PET-OMAD-S (machine-learned potential) gives TiAlN2 (I-42d) (remark: without LO-TO splitting) an ω_max(Γ) of 632 1/cm.
PET-OMat-S (machine-learned potential) predicts that B2 CoGa (in the unit cell of CoAl) (remark: without LO-TO splitting) has an ω_max(Γ) of 244 1/cm.
PBEsol predicts that wurtzite BN (under biaxial strain of -2% in the (101̄0) plane) (remark: without LO-TO splitting) has an ω_max(Γ) of 1147 1/cm. In the lab, unstrained BN (hexagonal, P63/mmc) shows a highest zone-centre phonon of 1370 cm⁻¹ (Lorentz oscillator parameters from literature infrared data).
PBE+rVV10L gives fluorite-type CoSi₂ (remark: without LO-TO splitting) an ω_max(Γ) of 336 1/cm.
PET-OMat-S (machine-learned potential) gives alpha-LiAlO2 (R-3m) (-3% uniaxial strain along [0001]) (remark: without LO-TO splitting) an ω_max(Γ) of 706 1/cm.
PBEsol gives ZrOs (Pm3̄m, #221) (remark: without LO-TO splitting) an ω_max(Γ) of 187 1/cm.
PBEsol gives MoNiAl₂ (Fm3̄m, #225) (remark: without LO-TO splitting) an ω_max(Γ) of 328 1/cm.
PET-OMat-S (machine-learned potential) gives TiWRuC (P6₃mc, #186) (remark: without LO-TO splitting) an ω_max(Γ) of 668 1/cm.
PBEsol gives NiRu2Al (F-43m) (remark: without LO-TO splitting) an ω_max(Γ) of 304 1/cm.
PBEsol predicts that CdCN2 (R-3m) (remark: without LO-TO splitting) has an ω_max(Γ) of 2042 1/cm.
PBEsol predicts that alpha-Sn (+2% uniaxial deformation along [111]) (remark: without LO-TO splitting) has an ω_max(Γ) of 181 1/cm. In experiments on Sn (diamond cubic (alpha-Sn), Fd-3m), the highest zone-centre phonon is 198 cm⁻¹ (film, 300 K, Raman spectroscopy).
PBEsol gives rock-salt TiN (Fm3̄m, #225) (remark: without LO-TO splitting) an ω_max(Γ) of 534 1/cm.